Simulation summary

According to r2SCAN meta-GGA, La3Co2NiSn3 [P-62m] has a cell volume per atom of 21.7 Å3/atom. According to PET-OMat-S+D3(BJ) (machine-learned potential), C3H6N8 [P-1] (under an applied pressure of 3 GPa) has a cell volume per atom of 7.7 Å3/atom. Measurements on C3H6N8 (P-1) at ambient pressure find a volume of 8.57 Å³/atom (150 K, diffraction). According to DFT (PBEsol), GdAgOSe [P4/nmm] (+3% (001) biaxial strain) has a cell volume per atom of 18.3 Å3/atom. According to MACE-MPA-0 (machine-learned potential), PtGeS [Pca21] has a cell volume per atom of 17.5 Å3/atom. At the r2SCAN meta-GGA level, Cr3WTi2C6 [C2/m] shows a cell volume per atom of 9.6 Å3/atom. According to r2SCAN meta-GGA, MgTi2O4 [Cmcm] (+1.5% (001) biaxial strain) has a cell volume per atom of 10.0 Å3/atom. According to r2SCAN meta-GGA, LaYO3 [R3] has a cell volume per atom of 15.9 Å3/atom. According to r2SCAN+SOC, chalcopyrite ZnSnSb2 (+3% [100] uniaxial strain) has a cell volume per atom of 31.9 Å3/atom.